Simulation summary

Calculations on MoCuNi2 (space group I4/mmm) with PBEsol yield an E_form of 0.06 eV per atom. Calculations on Ti2Cu (space group P21/m) with r2SCAN+SOC (remark: doubtful: it includes the strain energy of another functional's geometry) yield an E_form of -0.05 eV per atom. When Ti2Cu (I4/mmm) is measured, the formation enthalpy is -0.08499 eV/atom (calorimetry). With PBEsol, we obtain for K2SnCd2Te4 (space group C2/m) an E_form of -0.60 eV per atom. Calculations on Ta4CN (space group P-3m1) with vdW-DF-C09 yield an E_form of -0.92 eV per atom. Calculations on In2AlN2Sb (space group P3m1) with PET-OMat-S (machine-learned potential) yield an E_form of -0.10 eV per atom. Calculations on Au2PdZn (space group P4/mmm) with LAK (remark: doubtful: it includes the strain energy of another functional's geometry) yield an E_form of -0.16 eV per atom. Calculations on LaAl2LuO6 (space group P3m1) with MACE-MPA-0 (machine-learned potential) yield an E_form of -3.07 eV per atom. With PBEsol, we obtain for Ca3YPt4Cd2 (space group C2) an E_form of -0.83 eV per atom. With r2SCAN+SOC, we obtain for LiRh6Si4 (space group P-6m2) an E_form of -0.81 eV per atom. With PET-MAD-S 1.6+D3(BJ) (machine-learned potential), we obtain for Cd4Cl3FAt4 (space group I-42m) an E_form of -0.99 eV per atom. Calculations on SrGaTlS4 (space group P4/nbm) with rMS-RPBEl yield an E_form of -0.81 eV per atom. Calculations on BeMgCd2Se4 (space group P-42m) with r2SCAN yield an E_form of -0.94 eV per atom. With r2SCAN-L, we obtain for KScO2 (space group P4/nmm) an E_form of -2.87 eV per atom. Calculations on SrY2O4 (strontium yttrium oxide) (space group Fd-3m) with SevenNet-l3i5 (machine-learned potential) yield an E_form of -3.32 eV per atom. With PBEsol, we obtain for V2MoRh (space group P4/mmm) an E_form of -0.23 eV per atom. With revTPSS, we obtain for YSc2Cu3O6 (space group C2/m) (remark: doubtful: it includes the strain energy of another functional's geometry) an E_form of -2.30 eV per atom. With LDA, we obtain for YAu2Ga2 (space group I4/mmm) an E_form of -0.67 eV per atom. Calculations on TiV2 (space group Fd-3m) with RPA@r2SCAN yield an E_form of 0.10 eV per atom. Calculations on Zr4NiCu (space group P4/mmm) with OFR2 yield an E_form of -0.20 eV per atom. Calculations on AgAlS2 (silver aluminum sulfide) (space group R-3m) with RPA@r2SCAN yield an E_form of -0.99 eV per atom. With r2SCAN+rVV10, we obtain for K3Cu3As2 (space group R-3m) an E_form of -0.38 eV per atom. With HSE06, we obtain for YAg (space group Cmcm) an E_form of -0.31 eV per atom. In the lab, YAg (Pm-3m) shows a formation enthalpy of -53.6 kJ/mol. With PBEsol, we obtain for Ta2MnFeRu4 (space group I4/mmm) an E_form of -0.15 eV per atom. With HSE06+D3(BJ), we obtain for TaPt2Se2S3Te (space group Cm) an E_form of -0.59 eV per atom.